Calculated properties

With r2SCAN, we obtain for HfZr2CrN4 [I-4m2] an a-axis lattice constant of 4.513 Å and a lattice parameter c of 8.953 Å.
Calculations on Nb₃Co [#223] with r2SCAN yield an a-axis lattice constant of 5.058 Å.
With r2SCAN, we obtain for a Zn-for-Mn substitution in Ta₂CrMn₃ [#166] (Zn doping level: 16.7%) (remark: doubtful) an a-axis lattice constant of 4.984 Å, a lattice parameter c of 11.71 Å, an avg. dopant–NN distance (6 neighbors) of 2.498 Å and a volume change per atom of 1.144 %.
With r2SCAN, we obtain for Pb₂SnS₂Se [#1] an a-axis lattice constant of 6.036 Å, a b-axis lattice constant of 7.371 Å and a lattice parameter c of 8.546 Å.
Calculations on Ti2In [P63/mmc] with r2SCAN yield an a-axis lattice constant of 4.732 Å and a lattice parameter c of 5.689 Å.
With r2SCAN, we obtain for K₂AuBi [#63] an a-axis lattice constant of 10.71 Å, a b-axis lattice constant of 7.884 Å and a lattice parameter c of 6.727 Å. As measured, K2AuBi (Cmcm) has a = 10.632 Å (single crystal, single-crystal X-ray diffraction, on the paper's own axes).
Calculations on a Si-for-P substitution in BaMnP₂S₈ [#147] (1 out of 6) with r2SCAN yield an a-axis lattice constant of 5.896 Å, a lattice parameter c of 8.611 Å, an avg. dopant–NN distance (4 neighbors) of 2.125 Å and a volume change per atom of -0.131 %.
Calculations on a Bi-for-Te substitution (site 2 of 3) in Cd₃SeTe₂ [#115] (1 out of 8) with r2SCAN yield an a-axis lattice constant of 4.500 Å, a lattice parameter c of 19.65 Å, an avg. dopant–NN distance (4 neighbors) of 2.861 Å and a volume change per atom of 0.474 %.
With PBEsol, we obtain for a (110)-oriented slab of TiTe₄ (approximately 14 Å thick) an a-axis lattice constant of 6.676 Å, a b-axis lattice constant of 9.108 Å, a mean nearest-neighbor separation of 2.803 Å and a vertical distance between the top and bottom atoms of 13.26 Å.
With HSE06, we obtain for Cs₂AgRhF₆ [#225] an a-axis lattice constant of 8.954 Å, a crystal density of 5.465 g/cm^3, a mean nearest-neighbor separation of 2.277 Å and a minimum atomic pair distance r_min of 1.990 Å.
Calculations on a Ga-for-Zn substitution (4-fold site) in Ba₂MgZn₃Si₄ [#115] (1 out of 12) with r2SCAN yield an a-axis lattice constant of 4.455 Å, a lattice parameter c of 10.78 Å, an avg. dopant–NN distance (4 neighbors) of 2.671 Å and a volume change per atom of 0.131 %.
With r2SCAN, we obtain for RbCl₃ [#166] an a-axis lattice constant of 5.389 Å and a lattice parameter c of 20.98 Å.
Calculations on HgZn2S3 [Cmc21] with HSE06 yield an a-axis lattice constant of 3.929 Å, a b-axis lattice constant of 20.70 Å, a lattice parameter c of 6.433 Å, a crystal density of 5.429 g/cm^3, a mean nearest-neighbor separation of 2.381 Å and a minimum atomic pair distance r_min of 2.335 Å.
Calculations on a Zn-for-Si substitution in CaRh₂GaSi [#107] (1 out of 5) with r2SCAN yield an a-axis lattice constant of 4.186 Å, a lattice parameter c of 9.987 Å, an avg. dopant–NN distance (5 neighbors) of 2.492 Å and a volume change per atom of 0.756 %.
With HSE06+D3, we obtain for Sc₄Se₃S₃ [#12] an a-axis lattice constant of 6.551 Å, a b-axis lattice constant of 3.784 Å, a lattice parameter c of 18.72 Å, a crystal density of 3.697 g/cm^3, a mean nearest-neighbor separation of 2.582 Å and an average distance d_avg from S to the 3 nearest atoms of 2.566 Å.
Calculations on Ir8SnP23 [Pm] with r2SCAN yield an a-axis lattice constant of 8.066 Å, a b-axis lattice constant of 8.155 Å and a lattice parameter c of 8.070 Å.
Calculations on Mg substituting for Sc (site 1 of 2) in Sc8CuC4 [P-1] (1 in 16) with r2SCAN yield an a-axis lattice constant of 3.369 Å, a b-axis lattice constant of 8.222 Å, a lattice parameter c of 8.237 Å, an avg. dopant–NN distance (3 neighbors) of 2.258 Å and a volume change per atom of -0.648 %.
With r2SCAN, we obtain for AgCu₂TiS₄ [#121] an a-axis lattice constant of 5.413 Å and a lattice parameter c of 10.76 Å.
Calculations on a Pt-for-Ni substitution (site 2 of 3) in Ni₈In₂Bi [#123] (1 out of 32) with r2SCAN yield an a-axis lattice constant of 3.716 Å, a lattice parameter c of 11.07 Å, an avg. dopant–NN distance (12 neighbors) of 2.665 Å and a volume change per atom of 1.077 %.
With r2SCAN, we obtain for a Co-for-Rh substitution in RhPt₅In₂ [#55] (1 out of 4) an a-axis lattice constant of 5.662 Å, a b-axis lattice constant of 11.35 Å, a lattice parameter c of 3.979 Å, an avg. dopant–NN distance (12 neighbors) of 2.797 Å and a volume change per atom of -0.147 %.
With r2SCAN, we obtain for an In-for-Zn substitution (site 1 of 2) in Zn₃V₂O₈ [#64] (1 out of 6) an a-axis lattice constant of 6.093 Å, a b-axis lattice constant of 11.57 Å, a lattice parameter c of 8.383 Å, an avg. dopant–NN distance (6 neighbors) of 2.155 Å and a volume change per atom of 2.612 %.
With r2SCAN+D3(BJ), we obtain for a Cd-for-Bi substitution in tetradymite-type Bi₂Se₂Te (1 out of 14) an a-axis lattice constant of 4.220 Å, a lattice parameter c of 29.62 Å, an avg. dopant–NN distance (6 neighbors) of 3.003 Å and a volume change per atom of -1.831 %.
Calculations on Cd₄HgZnS₆ [#156] with r2SCAN yield an a-axis lattice constant of 4.100 Å and a lattice parameter c of 20.21 Å.
Calculations on TiNbRu6 [P4/mmm] with r2SCAN yield an a-axis lattice constant of 3.853 Å and a lattice parameter c of 7.681 Å.
With r2SCAN, we obtain for a Cu-for-Co substitution (next to 4 B, 2 Co and 9 Fe) in Fe₃Co₄NiB₄ [#38] (1 out of 12) an a-axis lattice constant of 7.059 Å, a b-axis lattice constant of 4.163 Å, a lattice parameter c of 7.216 Å, an avg. dopant–NN distance (15 neighbors) of 2.494 Å and a volume change per atom of 0.302 %.
With PBEsol, we obtain for a Cu-for-Ni substitution (next to 4 Fe, 4 Ni and 4 Pt) in MnFe₂Pt₂Ni₅ [#123] (Cu doping level: 10%) an a-axis lattice constant of 2.609 Å, a lattice parameter c of 17.48 Å, an avg. dopant–NN distance (12 neighbors) of 2.581 Å and a volume change per atom of 0.430 %.
Calculations on LaYSb [#129] with r2SCAN yield an a-axis lattice constant of 4.618 Å, a lattice parameter c of 8.846 Å, a crystal density of 6.155 g/cm^3, a mean nearest-neighbor separation of 3.303 Å and an average distance d_avg from Sb to the 9 nearest atoms of 3.329 Å.
With r2SCAN, we obtain for a N-for-P substitution (site 3 of 3) in Ga₈P₆AsSb [#38] (N doping level: 16.7%) an a-axis lattice constant of 7.705 Å, a b-axis lattice constant of 7.735 Å, a lattice parameter c of 10.86 Å, an avg. dopant–NN distance (4 neighbors) of 2.063 Å and a volume change per atom of -6.097 %.
Calculations on HfTeH2 [R3m] with r2SCAN yield an a-axis lattice constant of 3.582 Å and a lattice parameter c of 14.94 Å.
With PBEsol, we obtain for substitutional Ge in α-Co [#194] (Ge doping level: 2.78%) an a-axis lattice constant of 2.461 Å, a lattice parameter c of 3.979 Å, an avg. dopant–NN distance (12 neighbors) of 2.486 Å and a volume change per atom of 0.644 %.
With r2SCAN+rVV10, we obtain for IrTe₆Br₃ [#167] an a-axis lattice constant of 14.80 Å and a lattice parameter c of 9.845 Å. In the lab, it shows a = 14.624, c = 9.848 Å (X-ray cell quoted from ICSD 423673).
With r2SCAN, we obtain for an Al-for-Ge substitution in Ba₄Zn₃Ge [#25] (1 out of 4) an a-axis lattice constant of 4.607 Å, a b-axis lattice constant of 5.299 Å, a lattice parameter c of 11.27 Å, an avg. dopant–NN distance (2 neighbors) of 2.511 Å and a volume change per atom of 0.578 %.